compound  symmetry  case  functional  remark  result  measured
CoSnF6  Fm-3m  -  HSE06 hybrid DFT  -  net moment 0.38 μB per atom  -
L21 LuAu2In  -  under biaxial strain of +3% in the (001) plane  MS2  -  density of states within about 0.2 eV of the Fermi level 0.388 states/eV per atom; mean Fermi velocity 8.657 10⁵ m/s  -
Hf2SiC  P4/mmm  -  DFT (PBEsol)  -  energy of formation -0.41 eV per atom  -
CsO  Immm  +3% uniaxial strain along [001]  DFT (PBE)  -  mean electron mass 0.61 electron masses  -
B2NP  P3m1  -  SevenNet-l3i5 (machine-learned potential)  doubtful: it relaxed to a cell whose proportions differ from the given one's by over 8%  lowest optical phonon at the zone centre (negative if imaginary) 272.1 cm⁻¹  -
ordered GaP0.5As0.5  Cm  -  GW (G0W0 from PBEsol)  -  calculated smallest direct gap 1.594 eV  GaP0.5As0.5 (alloy, F-43m): smallest direct gap 2.04 eV (polycrystal, 1e+17 carriers per cm³, 300 K, electroreflectance)
ordered Ge0.875Si0.125  P3m1  -0.75% strain applied along the [11-20] axis  DFT (PBEsol)  without LO-TO splitting  top optical phonon 388 cm⁻¹  -
CuFeCoAu  Pmm2  under biaxial strain of +1.6% in the (001) plane  DFT (PBE)  -  longest distance from Au to its first shell of neighbours 3.074 Å; strain normal to the (001) plane -2.624 %  -
Ag9InAuBi  P3m1  -  PET-OMAD-S (machine-learned potential)  without LO-TO splitting  top optical phonon 154 cm⁻¹  -
TlFeZrF7  Cmcm  -  PBE+U  -  volume 15.5 Å³ per atom  -
ordered Sn1.5Ge0.5C  P3m1  -  r²SCAN+rVV10  -  volume 20.1 Å³ per atom  -
AuPb2Ge2  Aea2  -  RPBE  -  calculated band gap 0.00 eV  -
CrFe11Si4  R-3m  -  DFT (PBE)  -  lattice constant a 3.953 Å; lattice constant c 38.70 Å  -
MgZrBi2  R-3m  -  DFT-LDA  doubtful: it includes the strain energy of another functional's geometry  energy of formation -0.23 eV per atom  -
ordered Zr0.25Ti0.75Si2  Pmm2  -  DFT-LDA  -  density of states within about 0.4 eV of the Fermi level 0.274 states/eV per atom  -
α-PbO2-type germanium dioxide  Pbcn  -  GLLB-SC  -  hole mass (harmonic mean over directions) 0.962 m_e  -
iron palladium (FePd)  R-3m  at 1.5 GPa  DFT (PBEsol)  -  net moment 1.58 μB per atom  FePd (disordered fcc, Fm-3m) at ambient pressure: saturation moment per atom 1.5 μB (298 K, atomically disordered)
Ga5AlN6  P31m  +1% strain applied along the [11-20] axis  DFT-LDA  -  mean electron mass 0.19 electron masses  -
tetragonal strontium titanate  I4/mcm  under biaxial strain of +0.75% in the (001) plane  rigid-ion Morse (force field)  doubtful  energy relative to the unstrained cell 1.079 meV/atom; mean in-plane stress, positive in tension 1.872 GPa  -
ordered Hf0.5Zr0.5O2  P-4m2  -1.6% strain applied along the [110] axis  WC  doubtful  hole mass (harmonic mean over directions) 1.234 m_e  -
rocksalt strontium telluride  -  under biaxial strain of -3.6% in the (111) plane  PBE0  -  calculated band gap 2.77 eV  unstrained SrTe (Fm-3m): smallest direct gap 3.6 eV (optical spectroscopy)
Ni3PSn2Cl  R3m  -  DFT (PBE)  -  lattice constant a 5.506 Å; lattice constant c 13.57 Å; density 6.710 g/cm³; mean distance to the nearest neighbour 2.335 Å; shortest distance from Sn to its first shell of neighbours 2.652 Å; longest distance from Sn to its first shell of neighbours 3.275 Å  -
zincblende Si0.5Ge0.5  F-43m  -  GW (G0W0 from PBEsol)  -  calculated band gap 0.99 eV  Si0.5Ge0.5 (alloy, amorphous): optical gap 1.45 eV (film, hydrogenated a-Si,Ge:H, about 50 at.% Ge, glow discharge, Tauc plot)
Sr2TiRuO6  P4/mmm  -  r2SCAN meta-GGA  -  lattice constant a 3.922 Å; lattice constant c 7.865 Å; density 5.766 g/cm³; mean distance to the nearest neighbour 2.114 Å; shortest distance from Ru to its first shell of neighbours 1.961 Å; longest distance from Ru to its first shell of neighbours 1.993 Å  -